Computed values

| crystal | space group | system | functional | remark | result | experiment |
|---|---|---|---|---|---|---|
| Ca2NbO4 | Pbam | - | DFT (r2SCAN) | - | G 70.2 GPa; Young's modulus 181 GPa; transverse contraction ratio 0.29; crystallographic density Dx 4.44 g/cm3; bulk modulus −V(∂P/∂V) 142 GPa; Ranganathan–Ostoja-Starzewski anisotropy index 0.52 | - |
| Fe2Zn | P-3m1 | - | r2SCAN with spin–orbit coupling | - | MCA constant 0.13 MJ/m³; magnetic anisotropy energy (MAE) 0.015 meV per magnetic atom; anisotropy field 0.21 T; κ (magnetic hardness) 0.27; BH_max limit 221 kJ/m³ | - |
| CuP2 | P2_1/c | based on the r2SCAN crystal structure | G0W0 from r2SCAN | - | calculated E_gap 1.44 eV | band gap 1.51 eV (optical absorption edge at room temperature) |
| CaMn(PO4)2 | P-3 | - | r2SCAN with spin–orbit coupling | - | mL(Mn) with spins along the c direction -0.015 Bohr magnetons; Mn orbital moment for magnetization along the a axis -0.016 Bohr magnetons | - |
| ZrNi8Au3 | R3m | - | r2SCAN with spin–orbit coupling | - | mL(Zr) with spins along the c direction -0.007 Bohr magnetons; Zr orbital moment for magnetization along the a axis -0.006 Bohr magnetons | - |
| In2MoO6 | P42/mnm | V on In's site | DD-RSH-CAM | further charges may be stable | trap depth Ec − Et (2+/+) 0.42 eV | - |
| cubic InSb(111)A/rhombohedral Al2O3(0001) interface | - | - | r2SCAN+rVV10 | - | dipole potential step across the interface -0.43 eV | - |
| KMn(CN)3 | P21/c | - | DFT (r2SCAN) | - | ΘCW -34 K | - |